| crystal | symmetry | case | functional | remark | result | observed |
|---|---|---|---|---|---|---|
| RuPtAgAl | F-43m, no. 216 | - | r2SCAN-L | - | volume 15.4 Å³ per atom | - |
| Ru₅Al₂ | R-3m, no. 166 | - | SevenNet-0 (machine-learned potential) | without LO-TO splitting | top optical phonon 321 cm⁻¹ | - |
| HfIr | P4/mmm | on the lattice of NbIr | r²SCAN | - | density of states within about 0.2 eV of the Fermi level 0.672 states/eV per atom; mean Fermi velocity 6.987 10⁵ m/s; shear modulus (Hill average) 70.58 GPa; Young's modulus (Hill average) 196.7 GPa; elastic constant C11 506.6 GPa; elastic constant C12 153.6 GPa | - |
| Mn₃FeCo₄ | P4/mmm, no. 123 | - | MEAM (force field) | - | volume 11.4 Å³ per atom | - |
| elemental bismuth-I | - | +1.5% [11-20] uniaxial strain | MGGAC | doubtful: the k-mesh, or the interpolation on it, may be too coarse | density of states within about 0.2 eV of the Fermi level 0.053 states/eV per atom | - |
| Ca2ZnNSb | P21/m | -1% biaxial strain in the (100) plane | SCAN0 | - | theoretical band gap 1.62 eV | - |
| TlPbCl₃ (thallium lead trichloride) | Pnma, no. 62 | - | r2SCAN0 | - | theoretical band gap 4.70 eV | - |
| CaSe₂ | C2/c, no. 15 | - | HSE06 | doubtful | mean electron mass 0.20 electron masses | - |
| ordered Ga₀.₇₅Al₀.₂₅As | P3m1, no. 156 | - | r²SCAN | - | energy of formation -0.49 eV per atom | - |
| Nb₂Ti₂BiSb | I4mm, no. 107 | - | PET-MAD-S 1.6 (machine-learned potential) | without LO-TO splitting | top optical phonon 282 cm⁻¹ | - |
| ordered Cd₀.₂Hg₀.₄Zn₀.₄S | R3m, no. 160 | at a pressure of 8 GPa | HSE06 | - | change in volume -9.725 % | - |
| K₃Cl₂Br | P-3m1, no. 164 | - | LDA | - | volume 29.4 Å³ per atom | - |
| TaP | I41md | +3% biaxial strain in the (100) plane | r²SCAN | - | lattice constant c 11.76 Å; density 10.77 g/cm³; mean distance to the nearest neighbour 2.555 Å; shortest distance from P to its first shell of neighbours 2.552 Å; longest distance from P to its first shell of neighbours 2.581 Å; strain normal to the (100) plane -2.231 % | unstrained TaP (I41md): density = 11.1 g/cm³; unstrained TaP (body-centred tetragonal, non-centrosymmetric, I41md): a = 3.32, c = 11.34 Å (single crystal, 300 K, x-ray diffraction) |
| MgAgCl₃ | P2₁/m, no. 11 | - | r2SCAN+D4 | doubtful: it includes the strain energy of another functional's geometry | energy relative to the R-3 structure 16.04 meV/atom | - |
| KCN₅O₂ | Cc, no. 9 | - | HSE06 | - | theoretical smallest direct gap 4.332 eV | - |
| Sc₈ZrN₆ | R-3, no. 148 | at a pressure of 4.5 GPa | HSE06 | - | volume 13.7 Å³ per atom | - |
| NaVBr₆ | F-43m, no. 216 | - | HSE06 | - | volume 33.5 Å³ per atom | - |
| Hf₂MnSe₃S₃ | Cm, no. 8 | - | HSE06 | - | theoretical band gap 0.15 eV | - |
| A15 Nb₃Ir | - | -2.4% biaxial strain parallel to (111) | r²SCAN | - | theoretical band gap 0.00 eV | unstrained Nb3Ir (A15, Pm-3n): band gap = 0 eV (a metal, no gap) |
| Ni2Co3Ga | Cmmm | - | r²SCAN | - | net moment 1.01 μB per atom | - |
| LuZrSbO₆ | P312, no. 149 | - | PBEsol+SOC | - | theoretical band gap 3.01 eV | - |
| C₇H₅F₂NO | P2₁, no. 4 | at a pressure of 6 GPa | r2SCAN+D3(BJ) | - | longest distance from F to its first shell of neighbours 1.342 Å; change in volume -19.20 % | - |
| ordered Hg₀.₇₅Zn₀.₂₅Te | Amm2, no. 38 | - | r²SCAN | - | energy relative to the I-42m order 9.001 meV/atom | - |
| ordered ZnSe₀.₁₂₅Te₀.₈₇₅ | Fmm2, no. 42 | - | MACE-MPA-0 (machine-learned potential) | - | shear modulus (Hill average) 20.81 GPa; Young's modulus (Hill average) 54.29 GPa; Poisson's ratio (Hill average) 0.305; longitudinal speed of sound in a polycrystal 3.722 km/s; transverse speed of sound in a polycrystal 1.973 km/s; elastic Debye temperature 213.6 K | - |